Calculated properties

Calculations on GeSn [P-3m1] with GFN1-xTB (tight binding) yield a bulk modulus of 55 GPa.
With PET-OMat-S (machine-learned potential), we obtain for NiPdSi [F-43m] (with the lattice vectors of PtPdSi) a bulk modulus of 92 GPa.
With GFN1-xTB (tight binding), we obtain for Ge<sub>2</sub>Si<sub>7</sub>Sn [R3m] a bulk modulus of 77 GPa.
Calculations on NiPd [P-3m1] with PBE yield a bulk modulus of 174 GPa.
With GFN1-xTB (tight binding), we obtain for InGaAlAs3 [Cm] a bulk modulus of 60 GPa.
With SevenNet-l3i5 (machine-learned potential), we obtain for PbFeO2 [P4/mmm] (remark: doubtful: it relaxed to a cell whose proportions differ from the given one's by over 8%) a bulk modulus of 120 GPa.
Calculations on AsBiGa<sub>12</sub>P<sub>6</sub>Sb<sub>4</sub> [Cm] with MACE-MPA-0 (machine-learned potential) yield a bulk modulus of 55 GPa.
With PET-MAD-S 1.6 (machine-learned potential), we obtain for InAlPSb [Pmm2] (on the lattice of InGaPSb) a bulk modulus of 59 GPa.
With PBE, we obtain for GaInS<sub>2</sub> [P4/mmm] a bulk modulus of 61 GPa.
As measured, ZnS (P63mc) has a bulk modulus of 76 GPa (single crystal). Calculations on wurtzite ZnS [P63mc] with LDA yield a bulk modulus of 87 GPa.
Calculations on C14 Laves phase CaCd<sub>2</sub> with PBEsol yield a bulk modulus of 48 GPa.
As measured, MgSiN2 (Pna21) has a bulk modulus of 184 GPa (powder). With PET-OMat-S (machine-learned potential), we obtain for MgSiN2 [P3m1] a bulk modulus of 145 GPa.
Calculations on SSeZn<sub>2</sub> [P3m1] with PET-OMat-S (machine-learned potential) yield a bulk modulus of 62 GPa.
With PBE+U, we obtain for cubic perovskite cesium magnesium fluoride a bulk modulus of 63 GPa.
Calculations on SiH [P-3m1] with r2SCAN+rVV10 yield a bulk modulus of 26 GPa.
With MACE-MPA-0 (machine-learned potential), we obtain for CSi<sub>3</sub> [R-3m] a bulk modulus of 89 GPa.